DFT results

| Crystal | Symmetry | System | expt. | Functional | Remark | Result |
|---|---|---|---|---|---|---|
| orthorhombic Nb2VSn | #40 | (010) surface plane, d_slab = 11.0 Å | - | LDA | - | density of states within about 0.2 eV of the Fermi energy 1.172 states/eV per atom |
| orthorhombic dinickel silicide (Ni2Si) | #62 | (100) surface plane, d_slab = 4.9 Å | Ni2Si (Pnma): work function 4.9 eV | revPBE | - | workfunction 4.52 eV |
| LiSc | P4/mmm | (110) surface, 12.5 Å film | - | PBEsol | - | specific surface energy 0.93 J/m2 |
| trigonal ordered Ta0.5Nb0.5SiC2 | #156 | neutral Nb(Si) (site 1 of 2), 32-atom supercell | - | r2SCAN | - | density of states within about 0.4 eV of the Fermi energy 0.322 states/eV per atom |
| tetragonal Pb4Ga2NbVO12 | #139 | - | - | PET-OMat-S (machine-learned potential) | doubtful: the cell and its end members may not have kept one structure | mixing enthalpy with respect to P4/mmm Pb2GaNbO6 and P4/mmm Pb2GaVO6 -2.095 meV/atom |
| InAlPSb | Pmm2 | neutral P-on-In antisite, 32-atom cell, from the pure elements | - | PBEsol | - | defect formation energy 1.60 eV |
| NbWO4 | - | (100) film, about 10 Å thick ({110} on the underlying tetragonal axes), with Se for the outermost O | - | PBEsol | - | density of states within about 0.2 eV of the Fermi energy 0.512 states/eV per atom |
| orthorhombic PtPdGeSi | #31 | Ga(Ge), 12.5% Ga-doped | - | LDA | - | density of states within about 0.4 eV of the Fermi energy 0.272 states/eV per atom |
| monoclinic InAlO3 | #8 | neutral In(Al) (6-fold site), supercell size: 30 atoms, reference: pure elements | - | revPBE+D3(BJ) | doubtful: it includes the strain energy of another functional's geometry | defect formation energy 3.81 eV |
| monoclinic lanthanum borate | - | (010) surface plane, d_slab = 7.7 Å | - | PBE | - | average nearest-neighbor distance ⟨dNN⟩ 1.572 Å; z_max − z_min of the slab's atomic positions 7.084 Å; shortest interatomic distance 1.366 Å |
| cubic ordered Cd0.75Hg0.25Se | #215 | - | - | PBE | - | density ρ 5.895 g/cc; average nearest-neighbor distance ⟨dNN⟩ 2.690 Å; cell length a 6.219 Å; mean interatomic distance between mercury and its 4 nearest neighbouring atoms 2.712 Å; mean interatomic distance between cadmium and its 4 nearest neighbouring atoms 2.686 Å |
| hexagonal MgLu | #187 | (11-20) surface plane, d_slab = 4.9 Å | - | PET-MAD-S 1.6 (machine-learned potential) | - | specific surface energy 1.00 J/m2 |
| hcp copper | #194 | (0001) surface plane, d_slab = 4.1 Å | Cu (Fm-3m): mean surface energy 1.75 J/m² (in ultra high vacuum or helium) | EAM (force field) | - | specific surface energy 1.17 J/m2 |
| cubic AgCuNiSn | #216 | (110) surface plane, d_slab = 8.9 Å | - | LDA | doubtful: it includes the strain energy of another functional's geometry | specific surface energy 1.17 J/m2 |
| Sb3GaSe4Te2 | - | 2D slab | - | PBEsol | doubtful | E_vac − E_CBM 4.74 eV |
| CuSe2 | Pa-3 | (110) surface, 8.7 Å film | bulk CuSe2 (Pa-3): band gap 0 eV (a metal, no gap) | PBE | - | theoretical Eg 0.00 eV |
| rhombohedral antimony tribromide (SbBr3) | #148 | 2D slab, 2 ML | - | r2SCAN+D3(BJ) | - | E_vac − E_CBM 3.86 eV |
| SnPtSe4 | - | 2D slab | - | PBEsol | - | VBM depth below vacuum 5.52 eV |
| monoclinic InSbTe3 | #12 | 2D slab, 1 ML | - | PBE+D3(BJ) | - | average nearest-neighbor distance ⟨dNN⟩ 2.961 Å; thickness between the outermost atoms 7.249 Å; cell length a 4.258 Å; b-axis lattice constant 7.236 Å |
| rhombohedral Al4Hf2C5 | #166 | - | - | r2SCAN+SOC | - | density of states within about 0.4 eV of the Fermi energy 0.132 states/eV per atom |
| Zr3Ti2VC6 | C2/m | - | - | PBE | - | cell length a 5.518 Å; b-axis lattice constant 9.561 Å; unit-cell edge length c 5.496 Å; density ρ 5.986 g/cc; average nearest-neighbor distance ⟨dNN⟩ 2.210 Å; angle β between the conventional lattice vectors a and c 109.6 deg |
| orthorhombic ordered Ba2MgInSi1.5Ge0.5 | #42 | neutral Mg(i), 24-atom supercell | - | PBEsol | - | largest host-atom relaxation distance 0.613 Å |
| orthorhombic AuGa | #62 | Pt(Au), 25% Pt-doped | - | rSCAN | - | density of states within about 0.4 eV of the Fermi energy 0.225 states/eV per atom |
| tetragonal tungsten disilicide | #139 | - | - | r2SCAN | - | density of states within about 0.4 eV of the Fermi energy 0.104 states/eV per atom |